DFT results

rev-vdW-DF2 gives hexagonal boron nitride in P-6m2, #187 a volume per atom of 8.9 Å³/atom. When BN (F-43m) is measured, the volume is 5.91 Å³/atom (diffraction). PBE predicts that Ni2PI in Cm has a volume per atom of 18.3 Å³/atom. PBEsol+U gives cubic vanadium nitride in Fm-3m, #225 a volume per atom of 8.5 Å³/atom. Experimentally, it has a volume of 8.77 Å³/atom (diffraction). PBE predicts that WC-type molybdenum monocarbide has a volume per atom of 10.4 Å³/atom.